Within PET-OMat-S+D3(BJ) (machine-learned potential), InGaS2 (P-3m1) is found to have an elastic constant C44 of 9.44 GPa.
Within MACE-MPA-0 (machine-learned potential), YGaN2 (P3m1) is found to have an elastic constant C44 of 41.46 GPa, a ν_H of 0.337, a polycrystalline P-wave velocity of 5.324 km s⁻¹, an aggregate shear-wave velocity V_S of 2.643 km s⁻¹ and a Debye temperature from elastic constants of 355.4 K.
Within GFN1-xTB (tight binding), Ga2AlPAs2 (P3m1) is found to have an elastic constant C44 of 26.94 GPa.
Within LDA, InGaAs2 (P-4m2) (on the lattice of InGaSb2) is found to have an elastic constant C44 of 29.45 GPa, a ν_H of 0.056, a polycrystalline P-wave velocity of 3.470 km s⁻¹, an aggregate shear-wave velocity V_S of 2.379 km s⁻¹ and a Debye temperature from elastic constants of 247.3 K.
Within MACE-MPA-0 (machine-learned potential), HgMnS2 (P3m1) is found to have an elastic constant C44 of 12.91 GPa.
Within PBE+D3(BJ), wurtzite InN (P63mc) (remark: doubtful) is found to have an elastic constant C44 of 46.18 GPa, a ν_H of 0.323, an empirically estimated Vickers hardness of 7.905 GPa, a polycrystalline P-wave velocity of 5.417 km s⁻¹, an aggregate shear-wave velocity V_S of 2.768 km s⁻¹ and a Debye temperature from elastic constants of 369.1 K. Experiment gives it a Vickers hardness of 11.2 GPa and a Debye temperature of 660 K (298 K). Experiment gives InN (P63mc) a C44 of 55 GPa (film, grazing-incidence inelastic x-ray scattering).
In4GaAlAs6 (P3m1) was studied in PBEsol (remark: doubtful), where its elastic constant C44 equals 23.81 GPa, its ν_H equals 0.299, its empirically estimated Vickers hardness equals 4.141 GPa, its polycrystalline P-wave velocity equals 4.258 km s⁻¹, its aggregate shear-wave velocity V_S equals 2.279 km s⁻¹ and its Debye temperature from elastic constants equals 254.7 K.
Within SevenNet-0 (machine-learned potential), Mg6GaSn (P4/mmm) is found to have an elastic constant C44 of 5.83 GPa, a ν_H of 0.411, a polycrystalline P-wave velocity of 3.945 km s⁻¹, an aggregate shear-wave velocity V_S of 1.535 km s⁻¹ and a Debye temperature from elastic constants of 185.7 K.